Simulation summary

Compound; Space group; System; Functional; Remark; n; Birefringence δ; measured
BaMgF4; #36; -; PBE0; of the electrons alone, at long wavelengths; 1.47; 0.0298; refractive index 1.448 (single crystal, at 644.025 nm, least principal value, 295 K)
inverse spinel CuFe2O4; #74; -; PBE+U; of the electrons alone, at long wavelengths; 3.12; 0.228; -
CuN3; #88; -; r2SCAN; of the electrons alone, at long wavelengths; 2.34; 0.971; -
scheelite-type PbWO4; #88; -; HSE06; of the electrons alone, at long wavelengths; 2.06; 0.0518; refractive index 2.2 (stolzite, at 589 nm, natural mineral), size of the birefringence 0.08 (stolzite, at 589 nm)
rock-salt CaO; Fm-3m; -; revPBE; of the electrons alone, at long wavelengths; 1.94; 0.000; refractive index 1.837 (cubic, 293 K)
holmium orthoferrite (HoFeO3); -; crystal structure from r2SCAN with D4 dispersion; HSE06; on the structure from r²SCAN+D4, of the electrons alone, at long wavelengths; 2.23; 0.0548; size of the birefringence 0.042 (orthorhombic perovskite, at 633 nm)
TbPO4; I41/amd; -; HSE06+D3; of the electrons alone, at long wavelengths; 1.74; 0.0952; refractive index 1.866 (at 589 nm, along c)
Ba2ZnSi2O7; #15; -; PBE; of the electrons alone, at long wavelengths; 1.77; 0.0271; -
celestite (SrSO4); -; geometry: r2SCAN; r2SCAN with independent particles and G0W0's gap, at 589 nm; -; 1.61; 0.0181; refractive index 1.622 (celestine), size of the birefringence 0.009 (celestine, at 589 nm, gamma minus alpha)
SrGa2O4; #14; crystal structure from r2SCAN with D4 dispersion; r2SCAN; of the electrons alone, at long wavelengths; 1.78; 0.0391; -
NaI; #225; geometry: r2SCAN-rVV10; r2SCAN+rVV10 with independent particles and G0W0's gap, at 589 nm; -; 1.78; 0.000; refractive index 1.73 (extrapolated to infinite wavelength)
perovskite GdScO3; -; -; revPBE; of the electrons alone, at long wavelengths; 2.22; 0.0621; GdScO3 (Pnma): refractive index 2.17 (film, ellipsometry at 400 nm)
chalcopyrite CdSnP2; I-42d; on the r2SCAN+rVV10 structure; r2SCAN+rVV10 with independent particles and G0W0's gap; at long wavelengths; 3.17; 0.0176; refractive index 3.1 (chalcopyrite, at 1600 nm)
rock-salt LiI; -; geometry: r2SCAN-rVV10; r2SCAN+rVV10 with independent particles and HSE06's gap, at long wavelengths; -; 2.03; 0.000; refractive index 1.955 (at 589.3 nm)
Ag2MoO4; #227; -; HSEsol; of the electrons alone, at long wavelengths; 2.09; 0.000; -
barite-type PbSO4; -; crystal structure from r2SCAN with D4 dispersion; r2SCAN; of the electrons alone, at long wavelengths; 1.88; 0.0179; refractive index 1.88 (anglesite, at 589 nm, single value), size of the birefringence 0.017 (anglesite, single crystal, at 589 nm, natural gem crystal)